DFT results

Crystal  Symmetry  System  Method  Speed of sound (shear waves, polycrystal) [km s⁻¹]  Debye temperature derived from elastic moduli [K]  measured
alpha-aluminum  -  -  DFT (PBE)  3.200  420.5  transverse speed of sound = 3111 m/s, or 3.111 km/s (293 K), Debye temperature = 433 K (compiled low-temperature limit)
monoclinic CSi₇  Pm, #6  -  r2SCAN meta-GGA  5.541  704.8  -
WZ indium(III) arsenide  -  -  PET-OMat-S (machine-learned potential)  2.165  231.9  InAs (F-43m): transverse speed of sound = 2.35 km/s, Debye temperature = 249 K (bulk value)
monoclinic yttrium niobate (YNbO₄)  P2/c, #13  -  DFT (PBEsol)  3.505  509.5  -
B1 indium(III) nitride  -  -  DFT (PBEsol)  3.510  499.2  InN (P63mc): Debye temperature = 660 K (calorimetric, fit over narrow temperature range, heat capacity Debye fit)
rutile NiF2  P42/mnm  -  DFT (PBEsol)  2.854  431.2  transverse speed of sound = 3.088 km/s (rutile, 300 K, isotropic Hill average from single-crystal elastic constants, ultrasonic pulse), Debye temperature = 461.9 K (rutile, 300 K, from elastic constants, from Hill average sound velocities at room temperature, ultrasonic pulse)
SnGeSi2O8  Immm  -  DFT (PBEsol)  5.014  788.9  -
triclinic MgCdZn₂O₄  P1, #1  -  MACE-MPA-0 (machine-learned potential)  2.332  324.6  -
MgGePb2N4  Aem2  -  PET-OMat-S (machine-learned potential)  1.797  241.1  -
orthorhombic LiScSe₂  Imma, #74  -  DFT-LDA  3.073  379.1  -
orthorhombic magnesium orthostannate (Mg₂SnO₄)  Pbam, #55  -  DFT (PBE)  4.014  587.9  Mg2SnO4 (spinel, Fd-3m): transverse speed of sound = 3.91 km/s (polycrystal)
TaNbVN3  P-6m2  P-6m2 order with 14% unlike pairs  PET-MAD-S 1.6 (machine-learned potential)  4.779  724.8  -
Cs2BiSbO4  P1  -  MACE-MPA-0+D3(BJ) (machine-learned potential)  1.448  167.1  -
hexagonal TaWCrC  P6̄m2, #187  -  MACE-MPA-0 (machine-learned potential)  2.467  347.0  -
trigonal ordered Ge₀.₁₂₅Si₀.₈₇₅C  P3m1, #156  -  r2SCAN meta-GGA  7.385  1103  -
germanium-III  -  -  r2SCAN meta-GGA  3.093  367.4  Ge (Fd-3m): transverse speed of sound = 3.26 km/s; Ge (phase not stated): Debye temperature = 374 K (listed as high-temperature value)